Computed values

ScGe [No. 11]; SCAN; density of states within about 0.4 eV of the Fermi level: 0.478 states/eV per atom
ZnCu2Sr2 [No. 12], Li dopant on a Cu site (Li_Cu), substituted fraction x = 1/14; DFT (PBEsol); density of states within about 0.4 eV of the Fermi level: 0.566 states/eV per atom
Lu2Ge2O7 [No. 12]; r2SCAN meta-GGA; mean distance from Ge to its 4 nearest neighbours: 1.751 Å
Cd3Hg3S4Te2 [P3m1], As substituting for Te (site 1 of 2), 1 in 6; TM (remark: doubtful: it includes the strain energy of another functional's geometry); substitution energy: 0.7 eV
AlZnIr2, (110) thin film, thickness of about 13 Å, with substitution of the outermost Ir by Cu; HSE06 hybrid DFT; computed band gap: 0.0 eV
Co2AlSi2 [P-3m1], Cr substituting for Al, 1 in 6; HSE06 hybrid DFT; density of states within about 0.4 eV of the Fermi level: 0.269 states/eV per atom; spin polarisation near the Fermi level: -0.42 %; net spin moment of the cell: 4.074 μB; largest spin moment on one atom: 3.158 μB
KRb3Al4As4O2 [P1]; DFT (PBEsol); volume: 23 Å³/atom
Ag7Cu [Cmmm], (100) surface, 7.8 Å film; r2SCAN meta-GGA; mean distance to the nearest neighbour: 2.723 Å; distance between the film's outermost nuclei: 7.295 Å; shortest distance between two atoms: 2.661 Å
Al3PtLa2 [No. 166], Sn dopant on an Al site (Sn_Al), substituted fraction x = 1/12; HSE06 hybrid DFT; substitution energy: -0.1 eV
AlIn2N3 [No. 156], neutral In vacancy defect (Vac_In) (site 2 of 4), 36-atom supercell, referenced to the pure elements; r2SCAN meta-GGA; formation energy: 6.3 eV
(110) MnCrVTi surface [No. 99], t_film = 8.2 Å; r2SCAN meta-GGA (remark: doubtful: the cells may be in different spin or electronic states, so their differences needn't come from the stated change); surface energy: 2.9 J/m2
CdCaBaPAs [No. 36]; r2SCAN meta-GGA; volume: 28 Å³/atom
(010) Ga2PdY surface [No. 63], t_film = 10.0 Å; HSE06 hybrid DFT (remark: doubtful: it includes the strain energy of another functional's geometry); surface energy: 1.2 J/m2
CdZn2Se3 [P31m]; HSE06 hybrid DFT; volume: 25 Å³/atom
GaPtBa2 [No. 160], neutral Ga vacancy defect (Vac_Ga), 28-atom host supercell; HSE06 hybrid DFT; density of states within about 0.4 eV of the Fermi level: 0.744 states/eV per atom
Al3PdHf2 [No. 194], Si dopant on an Al site (Si_Al), substituted fraction x = 1/18; DFT (PBEsol); density of states within about 0.4 eV of the Fermi level: 0.771 states/eV per atom
Ni5Ir [No. 38]; PET-OMat-S (machine-learned potential); bulk modulus: 215 GPa
LiLaGe2 [Pnma], neutral La vacancy, 32-atom cell; HSE12s; density of states within about 0.4 eV of the Fermi level: 0.190 states/eV per atom
Ge9Si2C [No. 156], Bi dopant on a Si site (Bi_Si) (site 2 of 2), substituted fraction x = 1/6; r2SCAN meta-GGA; lattice constant a: 3.893 Å; lattice constant c: 19.26 Å; mean distance from the doped site to its 4 nearest neighbours: 2.693 Å; change in volume per atom: 2.668 %
Pb6MgS7 [No. 2], neutral S vacancy defect (Vac_S) (site 2 of 4), 28-atom supercell, referenced to the pure elements; HSE06 hybrid DFT (remark: doubtful: it includes the strain energy of another functional's geometry); formation energy: 2.2 eV
In2Pd, (111) thin film, with a thickness of about 7 Å; DFT (PBEsol); computed band gap: 0.0 eV
In5CoY [No. 123], neutral antisite In on the Y sublattice (In_Y), 28-atom host supercell; DFT-LDA; density of states within about 0.4 eV of the Fermi level: 0.488 states/eV per atom
(010) ordered Mg0.5Cd0.5S surface [No. 26], t_film = 14.1 Å; PET-OMAD-S (machine-learned potential); surface energy: 0.4 J/m2
(10-10) ZnTi3N surface [No. 194], t_film = 4.9 Å; DFT (PBEsol); work function: 4.3 eV
(110) AlCo3Si5 surface [No. 15], t_film = 9.7 Å; HSE06 hybrid DFT; density of states within about 0.2 eV of the Fermi level: 0.355 states/eV per atom
FeRuTi6, (100) thin film, film thickness ca. 11 Å, Miller indices {110} in the underlying tetragonal lattice, Mn substitution at the outermost Fe positions; HSE06 hybrid DFT; density of states within about 0.2 eV of the Fermi level: 0.809 states/eV per atom
Zn7S4Se3 [No. 160]; PET-OMat-S (machine-learned potential); formation energy: -0.8 eV/atom
La2Si2O7 [No. 12], F dopant on an O site (F_O) (site 1 of 3), substituted fraction x = 1/21; r2SCAN meta-GGA; lattice constant a: 7.334 Å; lattice constant b: 9.698 Å; lattice constant c: 4.543 Å; mean distance from the doped site to its nearest neighbour: 1.655 Å; change in volume per atom: -2.546 %
SiS, two-dimensional structure; HSEsol; computed widest gap near the Fermi level: 0.922 eV; computed gap between filled and empty levels: 0.922 eV
(010) NiTaGe surface [No. 62], t_film = 7.5 Å; r2SCAN meta-GGA; mean distance to the nearest neighbour: 2.407 Å; distance between the film's outermost nuclei: 6.125 Å; shortest distance between two atoms: 2.270 Å
TiSe2 [No. 166]; r²SCAN+D3(BJ); volume: 22 Å³/atom; vs measured: TiSe2 (P-3m1): volume 21.60 Å³/atom (diffraction)
CoRuTa [No. 194], neutral Co vacancy defect (Vac_Co), 36-atom host supercell; DFT (PBEsol); density of states within about 0.4 eV of the Fermi level: 0.722 states/eV per atom